Simulation summary

PBEsol gives ordered TaAs0.5P0.5 (No. 160) (remark: doubtful) a Drude plasma energy (along c) of 4.196 eV and a resistivity times mean free path, ρλ (along c) of 14.59 10⁻¹⁶ Ω m².
vdW-DF-cx predicts that WTiMo2Te8 (No. 25) (at p = 1 GPa) has a density of states within about 0.4 eV of the Fermi level of 0.461 states/eV per atom.
r²SCAN predicts that Mg3Sc4Rh (P4/mmm) has a density of states within about 0.2 eV of the Fermi level of 0.813 states/eV per atom and a largest spin moment on one atom of 0.234 μB.
vdW-DF3-opt1 predicts that Rh2PtAl3 (No. 123) (remark: doubtful: it includes the strain energy of another functional's geometry) has a formation energy of -1.02 eV per atom.
r²SCAN gives ScAlWO6 (No. 149) a density of 6.044 g/cm³, a mean distance to the nearest neighbour of 1.930 Å, a lattice constant a of 4.943 Å, a lattice constant c of 4.568 Å and a mean distance from the Sc site to its 6 nearest neighbours of 2.144 Å.
r²SCAN predicts that Sr2ScAg3 (No. 123) has a density of 5.831 g/cm³, a mean distance to the nearest neighbour of 3.121 Å, a lattice constant a of 3.682 Å, a lattice constant c of 11.42 Å and a mean distance from the Sr site to its 14 nearest neighbours of 3.531 Å.
N12 gives Cd5Se3Te2 (R3m) (+1.5% uniaxial strain along [0001], other dimensions held) an energy relative to the unstrained cell of 1.153 meV/atom and a uniaxial stress, positive in tension of 1.083 GPa.
HISS gives Pd3PtAg4 (No. 21) a density of states within about 0.4 eV of the Fermi level of 0.232 states/eV per atom and an energy of mixing from PdAg and PtAg in the I41/amd structure of -0.415 meV/atom.
PBEsol+D3(BJ) predicts that H2InI2Br3 (No. 1) has a formation energy of -0.78 eV per atom.
r²SCAN predicts that Pt5InGa (No. 123) has a density of 16.80 g/cm³, a mean distance to the nearest neighbour of 2.613 Å, a lattice constant a of 3.983 Å, a lattice constant c of 7.228 Å and a mean distance from the Ga site to its 8 nearest neighbours of 2.532 Å.
N12 gives HfZrSi (No. 129) a density of states within about 0.2 eV of the Fermi level of 0.604 states/eV per atom, a shear modulus (Hill average) of 73.95 GPa, a Young's modulus (Hill average) of 189.4 GPa, an elastic constant C11 of 189.7 GPa, an elastic constant C12 of 130.8 GPa and an elastic constant C13 of 85.03 GPa.
optPBE-vdW predicts that TaV2Ru3Co3Pt3 (No. 2) has a formation energy of -0.33 eV per atom.
In experiments on unstrained SiC (51-layer polytype, R3m), the volume is 10.34 Å³/atom (diffraction). PET-OMat-S+D3(BJ) (machine-learned potential) gives SiC (silicon carbide) (No. 65) (under biaxial strain of -0.8% in the (001) plane) a volume of 14.3 Å³ per atom.
PET-OMAD-S (machine-learned potential) gives Mg2ScPd3 (No. 123) a shear modulus (Hill average) of 28.42 GPa, a Young's modulus (Hill average) of 77.85 GPa, an elastic constant C11 of 113.2 GPa, an elastic constant C12 of 94.02 GPa, an elastic constant C13 of 92.41 GPa and an elastic constant C33 of 111.4 GPa.
r²SCAN gives HfZrSnC (No. 164) a density of states within about 0.2 eV of the Fermi level of 0.364 states/eV per atom.
r2SCAN+D3(BJ) gives W3MoS5Se3 (P3m1) (-0.8% uniaxial strain along [11-20]) (remark: without LO-TO splitting) a highest zone-center phonon of 469 cm⁻¹.